First-principles data

According to r2SCAN, a neutral Te antisite on the Sb site (TeSb) in SbTe5 (#10) (48-atom cell, Sb-rich) has a defect formation energy of 0.21 eV.
At the AM05 level, Co substituting for Mo in scheelite-type SrMoO4 (I41/a) (25% Co) shows a cell spin magnetic moment of 1 μB and a maximum site-projected spin moment of 0.504 μB.
At the r2SCAN level, a neutral Ni-site vacancy (VNi) in Mg2Ni3B (#166) (24-atom cell) shows an average outward displacement of the defect's nearest neighbors of -0.004 Å and a largest displacement of a host atom of 0.133 Å.
At the MACE-MPA-0 (machine-learned potential) level, NaSO2 (#13) shows an enthalpy of formation of -1.59 eV atom⁻¹. Experiment gives it a formation enthalpy of -1232 kJ/mol for Na2S2O4 (298.15 K, evaluated thermochemical data).
At the PBEsol level, UMoC2 (#62) shows a V/N of 12.2 Å³/atom. In experiments on it, the volume is 12.54 Å³/atom (diffraction).
According to rSCAN, a neutral As-on-B antisite (site 2 of 4) in Ga2B4As3Sb3 (P3m1) (36-atom cell) (remark: doubtful) has a cell spin magnetic moment of 0.318 μB and a maximum site-projected spin moment of 0.020 μB.
At the r2SCAN+D3(BJ) level, the (100) face of BaAuIn3 (#107) (4.7 Å film) shows a density of states within about 0.2 eV of the Fermi energy of 0.763 states/eV per atom.
At the PBEsol level, the (001) face of CsGaSe2 (#15) (11.3 Å film) shows an E_vac − E_VBM of 5.13 eV.
At the HISS level, the (110) surface of Ca2Mg3Y (P4/mmm) (8.1 Å film) shows a density of states within about 0.2 eV of the Fermi energy of 0.885 states/eV per atom.
According to HSE06, a substitutional Ru impurity at the Si site (RuSi) in orthorhombic silicon disulfide (#72) (1 in 16) has a computed max. energy gap near E_F of 1.876 eV, a computed HOMO-LUMO gap of 1.876 eV, a cell spin magnetic moment of 2 μB and a maximum site-projected spin moment of 1.254 μB.
According to HSE06+D3(BJ), Se substituting for S (site 1 of 2) in Zr3S2Te4 (P3m1) (12.5% Se) (remark: doubtful: the k-mesh, or the interpolation on it, may be too coarse) has a density of states within about 0.4 eV of the Fermi energy of 0.152 states/eV per atom.
According to rVV10, a 2D form of MoReS3Te (#6) (3 layers) has a cleaving energy of 0.54 J/m².
At the vdW-DF3-opt1 level, a neutral N interstitial (N_i) in Ta2PtAl3 (#166) (24-atom cell) shows a density of states within about 0.4 eV of the Fermi energy of 0.388 states/eV per atom.
At the HSE06 level, a neutral In-site vacancy (VIn) in InGa3P3Sb (#25) (32-atom cell) shows a computed max. energy gap near E_F of 0.790 eV and a computed HOMO-LUMO gap of 0.000 eV.
According to PET-OMAD-S (machine-learned potential), the (100) face of LaGa2Al4 (#65) (8.5 Å film) has a surface energy of 0.78 J/m².
According to HSE12s+SOC, the (100) face of TiRh2Si (#139) (5.9 Å film) has a density of states within about 0.2 eV of the Fermi energy of 0.358 states/eV per atom.
At the HSE06 level, the (100) face of Ag3AsSe4 (#31) (11.9 Å film) shows a computed minimum direct band gap of 1.475 eV.
According to WC, the (010) surface of Zr2TiN2 (C2/m) (6.9 Å film) (remark: doubtful: it includes the strain energy of another functional's geometry) has a surface energy of 1.90 J/m².
According to DD-RSH-CAM, Zn2SiO4-V (Imma) has a computed max. energy gap near E_F of 5.713 eV and a computed HOMO-LUMO gap of 5.713 eV. Experiment gives Zn2SiO4 (willemite, R-3) a band gap of 5.4 eV.
At the r2SCAN level, the (100) face of CuZn8 (#139) (8.0 Å film) shows a surface energy of 0.96 J/m².
At the HISS level, Re at a substitutional site (RePd) in face-centered cubic palladium (6.25% Re) shows a density of states within about 0.4 eV of the Fermi energy of 0.788 states/eV per atom.
At the PBEsol level, V2MnSn3Si3 (C2) shows a net magnetization of 0.11 μB per atom.
According to HSE06, a neutral Y-site vacancy (VY) in YMnCo4 (#216) (24-atom cell, from the pure elements) (remark: doubtful: it includes the strain energy of another functional's geometry) has a defect formation energy of 1.97 eV.
At the HISS level, the (10-10) face of Sr2Ni4GeSi (#164) (10.5 Å film) (remark: doubtful) shows a density of states within about 0.2 eV of the Fermi energy of 0.371 states/eV per atom.